Simulation summary

Cs₃WO₃N (space group #19)
functional: HSE06 hybrid DFT
theoretical lowest direct bandgap: 4.34 eV

Sn17Te7S24Cl20 (space group P1), no spin
functional: r2SCAN+rVV10
theoretical lowest direct bandgap: 0.12 eV

phosphorus trifluoride (PF₃) (space group #62)
functional: HSE06 hybrid DFT
theoretical lowest direct bandgap: 7.28 eV

CuGaAlF₇ (space group #2)
functional: HSE06 hybrid DFT
theoretical lowest direct bandgap: 3.59 eV
theoretical E_g (with SOC): 3.57 eV

BiZn₄Sb₇O₁₆ (space group #1)
functional: HSE06 hybrid DFT
theoretical lowest direct bandgap: 3.36 eV

CsSr₂I₅ (space group #63)
functional: HSEsol
theoretical lowest direct bandgap: 4.87 eV
theoretical E_g (with SOC): 4.44 eV
theoretical density: 4.16 g/cm3
energy relative to the most stable decomposition products: 19 meV per atom

mercury selenide (HgSe) (space group #62)
functional: HSE06+D3
theoretical lowest direct bandgap: 2.02 eV
theoretical density: 9.00 g/cm3
energy relative to the most stable decomposition products: 46 meV per atom
experiment: HgSe (F-43m): band gap 0.0 eV (zero-gap material); HgSe (tiemannite, F-43m): density 8.39 g/cm³

MoO3 (space group P4mm)
functional: HSE06 hybrid DFT
theoretical lowest direct bandgap: 2.05 eV
experiment: MoO3 (orthorhombic alpha-MoO3, Pnma): smallest direct gap 3.2 eV (nanostructure, diffuse reflectance spectroscopy)

Y₂MnO₅ (space group #12)
functional: HSE06 hybrid DFT
theoretical lowest direct bandgap: 3.35 eV
theoretical E_g (with SOC): 3.34 eV

ordered Na₀.₂Li₀.₈F (space group #12)
functional: r2SCAN meta-GGA
theoretical lowest direct bandgap: 9.17 eV

MnF3 (space group R-3c)
functional: HSE06 hybrid DFT
theoretical lowest direct bandgap: 1.17 eV

BaZn₃O₄ (space group #36)
functional: HSEsol
theoretical lowest direct bandgap: 3.35 eV
theoretical density: 6.28 g/cm3
energy relative to the most stable decomposition products: 36 meV per atom